Simulation summary

* Ta7Mo (space group C2/m): MGGAC theoretical E_gap 0.0 eV
* BaLaS2Cl (space group #129): r²SCAN (remark: doubtful: the gap is so narrow that the bands may be inverted) effective mass of electrons 0.54 m_e
* InGa3PAs3 (space group P3m1): HSE06 theoretical E_gap 0.8 eV
* C18H10Cl2 (space group P-1), at 4 GPa: rVV10 (remark: without LO-TO splitting) highest phonon wavenumber at q = 0 (without LO–TO splitting) 3150 cm⁻¹
* BaMoSe3 (space group #194): optPBE-vdW near-E_F spin polarization 63.64 %, maximum local spin moment 1.200 Bohr magnetons
* CdMnSe2 (space group #8), under biaxial strain of -1.6% in the (001) plane: LDA (remark: doubtful) m_h* (harmonic average over directions) 0.370 m_e
* Al2PAs (space group R3m), -1.6% biaxial strain in the (10-10) plane: r²SCAN average volume per atom 21 Å³ per atom
* Pd3NiAu2 (space group #123), spin-unpolarized: PBEsol density of states within about 0.4 eV of the Fermi energy 1.290 states/eV per atom, energy with respect to the ferromagnetically initialized state 106.3 meV per Ni atom
* ordered Ga0.75Al0.25P0.25Sb0.75 (space group #160): LDA (remark: doubtful: it includes the strain energy of another functional's geometry) formation enthalpy -0.2 eV per atom
* TaW5Nb (space group #42): r²SCAN average volume per atom 16 Å³ per atom
* LaMnSiN (space group #129), ferromagnetic: PBEsol density of states within about 0.4 eV of the Fermi energy 0.468 states/eV per atom, near-E_F spin polarization 25.04 %, maximum local spin moment 1.476 Bohr magnetons
* Co4IrRhSi2 (space group #115): PBEsol density of states within about 0.2 eV of the Fermi energy 1.242 states/eV per atom, near-E_F spin polarization -69.04 %, maximum local spin moment 1.472 Bohr magnetons
* Ag4CuAl5 (space group P4/mmm): r²SCAN density of states within about 0.2 eV of the Fermi energy 0.351 states/eV per atom
* Eu2InBi5 (space group #139): HSE06 (remark: not the ground state) theoretical E_gap 0.0 eV
* MgBeCd2Te4 (space group P3m1), on the lattice of MgBeZn2Te4: PBEsol+D3(BJ) theoretical E_gap 1.4 eV
* NbMoAlC (space group #164): MS0 theoretical E_gap 0.0 eV
* Y5LiIn4 (space group P4/mmm), at 1 GPa: LDA density of states within about 0.2 eV of the Fermi energy 0.720 states/eV per atom
* Hf2NbS3Te3 (space group P3m1), -2% biaxial strain in the (0001) plane: r2SCAN+D3(BJ) (remark: doubtful) strain-induced change in total energy 8.220 meV per atom
* Ru3Ir2Ni2 (space group R-3m), +1% biaxial strain in the (10-10) plane: PBEsol theoretical E_gap 0.0 eV
* Pb2CrWO6 (space group #225): TASK density of states within about 0.2 eV of the Fermi energy 0.292 states/eV per atom, near-E_F spin polarization -55.53 %, maximum local spin moment 2.858 Bohr magnetons
* C3H3N7S3 (space group #2): r2SCAN+D3(BJ) (remark: doubtful) effective mass of electrons 1.46 m_e
* IrCoNi2Al4 (space group #8): r²SCAN theoretical E_gap 0.0 eV
* LuBiC3N6 (space group #146), under biaxial strain of +1% in the (0001) plane: r²SCAN strain-induced change in total energy 0.530 meV per atom, direction-averaged in-plane stress σ_ip (positive for tension) 0.848 GPa
* α-plumbous oxide (space group #129), +1% uniaxial deformation along [110]: PBE0-1/3 theoretical lowest direct bandgap 4.514 eV; vs experiment: unstrained PbO (P4/nmm): smallest direct gap = 2.84 eV (300 K, optical absorption)